Compound & Symmetry & Case & Functional & Remark & Result & lab value \\
\hline
galena (lead sulfide) & Fm$\bar{3}$m, no. 225 & - & PBEsol & - & calculated energy band gap 0.20 eV & band gap 0.41 eV (powder, diffuse reflectance) \\
YFeNi4 & P-6m2 & - & r2SCAN & - & density of states N(E) averaged over approximately E$_{F}$ ± 0.4 eV 0.804 states/eV per atom; spin polarisation of the electronic states near the Fermi level -55.44 %; maximum site-projected spin moment 2.910 Bohr magnetons & - \\
Al$_{3}$As$_{2}$Ga$_{2}$P$_{3}$ & Imm2, no. 44 & (100) surface, slab thickness = 5.9 Å & PBE0@PBE & - & calculated energy band gap 1.70 eV & - \\
β-AlGaO$_{3}$ & - & neutral V$_\text{Ga}$, 30-atom cell, chemical potentials of the pure elements & PBE & - & formation enthalpy 9.32 eV & - \\
N$_{2}$TiZr & R$\bar{3}$m, no. 166 & - & LDA & - & density of states N(E) averaged over approximately E$_{F}$ ± 0.2 eV 0.379 states/eV per atom & - \\
As$_{2}$Be$_{2}$Ca & P$\bar{3}$m1, no. 164 & neutral V$_\text{As}$, 45-atom cell, chemical potentials of the pure elements & MACE-MPA-0 (machine-learned potential) & - & formation enthalpy 3.49 eV & - \\
SeTeW & P$\bar{3}$m1, no. 164 & sheet, 4-layer & PBE+rVV10L & - & CBM depth below vacuum 3.26 eV & - \\
InN$_{2}$Sc & R$\bar{3}$m, no. 166 & (10$\bar{1}$0) surface, slab thickness = 5.6 Å & WC & - & vacuum work function 4.46 eV & - \\
vacancy-ordered double perovskite Rb2PtCl6 & Fm-3m & - & PBEsol0 & - & calculated E$_{LUMO}$ − E$_{HOMO}$ 3.976 eV & - \\
AlB2-type yttrium diboride & P6/mmm, no. 191 & (11$\bar{2}$0) surface, slab thickness = 6.5 Å & PBE & - & vacuum work function 3.07 eV & - \\
S$_{4}$TaW & P$\bar{6}$m2, no. 187 & P$_\text{S}$ (next to 3 Ta), 25% P doping, +1% biaxial strain in the (0001) plane & TPSS & doubtful: the average over energy may be far from the value at the Fermi level itself, and can even change the other way & density of states N(E) averaged over approximately E$_{F}$ ± 0.4 eV 0.407 states/eV per atom & - \\
AlInN$_{2}$ & P3m1, no. 156 & Cd$_\text{Al}$, 1 in every 9 substituted & r2SCAN & - & calculated largest energy gap near the Fermi level 1.392 eV; calculated E$_{LUMO}$ − E$_{HOMO}$ 0.000 eV & Al0.5In0.5N (alloy, wurtzite, P63mc): optical gap 2.56 eV (film, sputtered on sapphire, degenerate n-type 10^20-10^21 cm-3, Burstein-Moss shifted) \\
rock-salt TlBr & Fm-3m & (110) surface, 9.3 Å film & PET-MAD-S 1.6 (machine-learned potential) & - & surface formation energy 0.15 J m-2 & - \\
Bi$_{4}$Sb$_{2}$Te$_{9}$ & C2/m, no. 12 & sheet, 2-layer & LDA & - & calculated smallest direct gap 0.511 eV & - \\
BaSi$_{4}$Sr & C222$_{1}$, no. 20 & (110) surface, slab thickness = 6.7 Å & PET-MAD-S 1.6+D3(BJ) (machine-learned potential) & - & surface formation energy 0.98 J m-2 & - \\
AsIn$_{3}$P$_{2}$ & I$\bar{4}$m2, no. 119 & - & r2SCAN & - & cell length a 4.224 angstrom; c 17.92 angstrom; D$_{calc}$ 5.001 g cm⁻³; average nearest-neighbor distance 2.577 angstrom; avg. distance from As to its 4 NNs 2.624 angstrom & - \\